{"formula": "monoclinic Bi2Zr6O15", "sg": "P21, monoclinic", "xc": "DFT-HSE06", "calculated Eg^dir [eV]": 3.63}
{"formula": "cubic Mn2HfO7", "sg": "Pa-3, cubic", "xc": "DFT-HSE06", "calculated Eg^dir [eV]": 2.65}
{"formula": "monoclinic HfZrI8", "sg": "C2, monoclinic", "xc": "DFT-HSE06", "calculated Eg^dir [eV]": 2.83, "bandgap calculated with spin–orbit coupling (SOC) [eV]": 2.54}
{"formula": "triclinic CsSe3S3", "sg": "P1, triclinic", "xc": "DFT-HSE06", "calculated Eg^dir [eV]": 2.19}
{"formula": "LaAl3C3", "sg": "Pnma", "xc": "DFT-HSE06", "calculated Eg^dir [eV]": 0.61, "bandgap calculated with spin–orbit coupling (SOC) [eV]": 0.44}
{"formula": "cubic Cu3AsS4", "sg": "P-43m, cubic", "xc": "DFT-HSE06", "calculated Eg^dir [eV]": 0.60, "bandgap calculated with spin–orbit coupling (SOC) [eV]": 0.12, "density ρ [g/cm^3]": 4.43, "energy relative to the most stable decomposition products [meV atom⁻¹]": 29, "experiment": "Cu3AsS4 (Pmn21): smallest direct gap 1.44 eV (optical and photocurrent spectra); Cu3AsS4 (enargite, Pmn21): band gap 1.3 eV, density 4.5 g/cm³"}
{"formula": "rhombohedral Cs7K2Ag3As2I6", "sg": "R-3m, rhombohedral", "xc": "DFT-HSE06", "calculated Eg^dir [eV]": 2.46, "bandgap calculated with spin–orbit coupling (SOC) [eV]": 2.12}
{"formula": "monoclinic GaZrF7", "sg": "P21/c, monoclinic", "xc": "DFT-HSE06", "calculated Eg^dir [eV]": 8.19}
{"formula": "SeO2", "sg": "Pmc21", "xc": "DFT-HSE06", "calculated Eg^dir [eV]": 5.45}
{"formula": "monoclinic NaCaAlTeO6", "sg": "P21, monoclinic", "xc": "DFT-HSE06", "calculated Eg^dir [eV]": 4.35}
{"formula": "tetragonal Y2TeO6", "sg": "P42/mnm, tetragonal", "xc": "DFT-HSE06", "calculated Eg^dir [eV]": 4.82, "density ρ [g/cm^3]": 5.47, "energy relative to the most stable decomposition products [meV atom⁻¹]": 67}
{"formula": "BaSr3Te4", "sg": "Pm-3m", "xc": "DFT-HSE06", "calculated Eg^dir [eV]": 2.43, "bandgap calculated with spin–orbit coupling (SOC) [eV]": 2.13, "density ρ [g/cm^3]": 4.81, "energy relative to the most stable decomposition products [meV atom⁻¹]": 18}
{"formula": "orthorhombic GeBr2", "sg": "Pnma, orthorhombic", "xc": "DFT-HSE06", "calculated Eg^dir [eV]": 1.94}
{"formula": "Li2Sr3(O2)4", "sg": "C2/m", "xc": "DFT-HSE06", "calculated Eg^dir [eV]": 5.04, "bandgap calculated with spin–orbit coupling (SOC) [eV]": 5.03, "density ρ [g/cm^3]": 4.11, "energy relative to the most stable decomposition products [meV atom⁻¹]": 49}
{"formula": "tetragonal GeSiS4", "sg": "I-4, tetragonal", "xc": "r²SCANh", "calculated Eg^dir [eV]": 3.74, "bandgap calculated with spin–orbit coupling (SOC) [eV]": 3.52, "density ρ [g/cm^3]": 2.73, "energy relative to the most stable decomposition products [meV atom⁻¹]": 14}
{"formula": "YBiSe3", "sg": "R3m", "xc": "r²SCAN+rVV10", "calculated Eg^dir [eV]": 1.35}
{"formula": "Ba2MgUO6", "sg": "Fm-3m", "xc": "DFT-HSE06", "calculated Eg^dir [eV]": 3.95}
{"formula": "monoclinic TiTe2O6", "sg": "C2, monoclinic", "xc": "DFT-HSE06", "calculated Eg^dir [eV]": 4.22, "density ρ [g/cm^3]": 4.07}
{"formula": "Ba3V6O17(O2)", "sg": "P1", "xc": "DFT-r2SCAN", "calculated Eg^dir [eV]": 1.90}
{"formula": "orthorhombic LaYAl2O6", "sg": "Pmn21, orthorhombic", "xc": "DFT-HSE06", "calculated Eg^dir [eV]": 6.37, "bandgap calculated with spin–orbit coupling (SOC) [eV]": 6.34, "density ρ [g/cm^3]": 5.95, "energy relative to the most stable decomposition products [meV atom⁻¹]": 28}
{"formula": "monoclinic Ge2As4S9F2", "sg": "C2/m, monoclinic", "xc": "HSE06+D3", "calculated Eg^dir [eV]": 2.07, "density ρ [g/cm^3]": 3.27}
{"formula": "SrAl2Te4", "sg": "I422", "xc": "DFT-HSE06", "calculated Eg^dir [eV]": 2.32}
{"formula": "tetragonal Hg2Cd2TeSe3", "sg": "P-4m2, tetragonal", "xc": "DFT-HSE06", "calculated Eg^dir [eV]": 0.58, "bandgap calculated with spin–orbit coupling (SOC) [eV]": 0.39}
{"formula": "rhombohedral ScSBr", "sg": "R3m, rhombohedral", "xc": "HSE06+D3", "calculated Eg^dir [eV]": 4.00, "bandgap calculated with spin–orbit coupling (SOC) [eV]": 3.35, "density ρ [g/cm^3]": 3.62, "energy relative to the most stable decomposition products [meV atom⁻¹]": 64}